When trigonal AlBAs2 (P-3m1) is calculated with PBE+D3(BJ), the average volume per atom is 17.4 Å^3/atom. When rhombohedral AlAgSSe (R3m) ((0001) plane strained biaxially by +1.5%) is calculated with PBE, the strain component in the direction normal to (0001) is -1.264 %. When BaSi2 (Pnma) is calculated with LDA, the calculated Eg (direct) is 0.736 eV. As measured, BaSi2 (Pnma) has a smallest direct gap of 1.39 eV (film, 500 nm, 295 K, direct absorption edge from photocurrent spectrum). When Ga5InP4As2 (Cm) is calculated with PET-OMat-S (machine-learned potential), the Hill-averaged shear modulus GH is 41.05 GPa, the aggregate Young's modulus Y (VRH) is 101.9 GPa, the Hill-averaged Poisson ratio is 0.241, the Vickers hardness predicted by an empirical model is 6.198 GPa, the polycrystalline P-wave velocity is 5.170 km s⁻¹ and the polycrystalline transverse sound velocity is 3.020 km s⁻¹.